Formula  Space group  observed  Theory  V/N [Å3/atom]
Al2PSb  P3m1  -  PET-MAD-S 1.6 (machine-learned potential)  24.8
CdO  P3m1  CdO (Fm-3m): volume 12.94 Å³/atom (diffraction)  PET-MAD-S 1.6 (machine-learned potential)  16.2
Ni2SeO  Fmmm, #69  -  TM  13.5
ZnSe  R3m, #160  ZnSe (F-43m): volume 22.55 Å³/atom (diffraction)  PET-OMat-S (machine-learned potential)  23.6